Computed values

CsLiCrO₄ (space group F4̄3m) (+3% (111) biaxial strain) was studied in r2SCAN+rVV10, where its strain energy equals 7.614 meV/atom and its average of the two in-plane principal stresses (tension taken as positive) equals 2.099 GPa.
Within DFT-PBE, HfTa2C3 (space group P21/m) (remark: doubtful: it includes the strain energy of another functional's geometry) is found to have a ΔEf of -0.8 eV per atom.
TaNbSe₃ (space group P2₁/m) (under an applied pressure of 4 GPa) was studied in DFT-PBE, where its DOS within ~0.2 eV of EF equals 0.412 states/eV per atom.
Within DFT (r2SCAN), hexagonal WO₃ (space group P6/mmm) (remark: doubtful: it includes the strain energy of another functional's geometry) is found to have an energy relative to the P4/nmm phase of 35.84 meV/atom.
Experimentally, unstrained ZnS (P63mc) has a volume of 19.81 Å³/atom (diffraction). wurtzite ZnS (space group P63mc) (+3% uniaxial strain along [1-100]) was studied in DFT-PBEsol, where its volume equals 19 A^3/atom.
Cd₂MgS₂Se (space group P3m1) was studied in DFT-PBE, where its elastic tensor component C33 equals 84.93 GPa and its elastic tensor component C44 equals 14.54 GPa.
ordered AlP₀.₅As₀.₅ (space group R3m) (-2.4% (0001) biaxial strain) was studied in DFT-PBE, where its volume equals 21 A^3/atom.
Within PET-OMat-S (machine-learned potential), ReO3-type TiF₃ is found to have a highest zone-center phonon frequency of the computed cell of 493.8 cm⁻¹.